Calculated properties

Within GW (G0W0@PBE), half-Heusler CoSbTi ((001) plane strained biaxially by -0.75%) is found to have a calculated smallest direct gap of 2.115 eV.
InSc₂Zr in P4/mmm ((001)-plane biaxial strain: +2%, cell clamped out of plane) was studied in HSE (remark: without LO-TO splitting), where its highest zone-center phonon equals 202 cm-1.
Al₄MoPt₂W in Pmmm was studied in HSE, where its volume equals 14.8 Å³/atom.
Hf2Nb2CN3 in Pmmm was studied in GGA-PBEsol, where its density equals 11.18 g/cm³, its mean distance to the nearest neighbour equals 2.205 Å, its lattice constant a equals 3.145 Å, its lattice constant b equals 4.468 Å, its lattice constant c equals 6.310 Å and its mean distance from the Nb site to its 6 nearest neighbours equals 2.231 Å.
Co₂Fe₃ in C2/m ((001) plane strained biaxially by -2.4%) was studied in MEAM (force field) (remark: without LO-TO splitting), where its highest zone-center phonon equals 331 cm-1.
SSb₂SeTe₂ in P1̄ was studied in LDA, where its transverse speed of sound in a polycrystal equals 1.483 km/s and its elastic Debye temperature equals 163.1 K.
Ga₃Rh₂Y in P6/mmm was studied in r²SCAN, where its lattice constant a equals 5.346 Å, its lattice constant c equals 4.096 Å, its density equals 8.254 g/cm³ and its mean distance to the nearest neighbour equals 2.651 Å.
Ge₄MoV in C2/m was studied in optB88-vdW (remark: doubtful: it includes the strain energy of another functional's geometry), where its formation energy equals -0.05 eV/atom.
Within PET-OMAD-S (machine-learned potential), defect chalcopyrite Al₂HgSe₄ is found to have a bulk modulus of 36 GPa. When it is measured, the bulk modulus is 66 GPa (defect chalcopyrite, second-order Birch-Murnaghan fit, high-pressure X-ray diffraction).
Cd₆O₈Zr in Fm3̄m was studied in vdW-DF2, where its formation energy equals -1.69 eV/atom.
Within GGA-PBEsol, Ca3SiO in Imma is found to have a volume of 20.2 Å³/atom. Measurements on Ca3SiO (Pnma) find a volume of 20.98 Å³/atom (diffraction).
Within LDA, AsSeCl in P3m1 is found to have an electron effective mass of 0.26 m_e.
CoFe₃N₂Ni₂Zn₂ in Fmmm was studied in r2SCAN+rVV10, where its formation energy equals -0.14 eV/atom.
Within r²SCAN, CsKSSb₂Se₃ in P1 ((001) plane strained biaxially by -2.25%) is found to have a lattice constant a of 6.769 Å, a lattice constant b of 6.810 Å, a lattice constant c of 7.148 Å, a density of 3.982 g/cm³, a mean distance to the nearest neighbour of 2.742 Å and a shortest distance from Cs to its first shell of neighbours of 3.464 Å.
CaLaSi₄ in I4̄m2 was studied in r²SCAN, where its resistivity at 300 K equals 28.2 μΩ cm.
MnCuP4 in P2/m was studied in HSE, where its volume equals 13.5 Å³/atom.
Within r²SCAN, Ca2HfZrSbP3 in Pm (+1% biaxial strain in the (001) plane) is found to have a volume of 23.1 Å³/atom.
Within r²SCAN, ordered In₀.₂₅Al₀.₇₅Sb in Cm is found to have a volume of 30.8 Å³/atom.
Mn₆N in P3̄1m was studied in SevenNet-l3i5 (machine-learned potential), where its volume equals 10.5 Å³/atom.
TaRhFe in P63/mmc was studied in PET-OMat-S (machine-learned potential) (remark: without LO-TO splitting), where its highest zone-center phonon equals 272 cm-1.
Sr2Sn4Te5S in C2/m was studied in HSE (remark: doubtful: it includes the strain energy of another functional's geometry), where its energy of mixing from SrSn2Te3 and SrSn2S3 in the Immm structure equals 16.28 meV/atom.
Within LDA, Au₂Ba₃PtSb₃ in R32 is found to have a density of states within about 0.2 eV of the Fermi level of 0.238 states/eV per atom.
Within HSE, Cu₃Mg₂S₄Te in R3m (uniaxial strain ε = +1.5% along [0001]) is found to have a calculated band gap of 0.00 eV.
Within r2SCAN+D4, Hg₂Se₂Te₃Zn₃ in R3m is found to have a volume of 28.5 Å³/atom.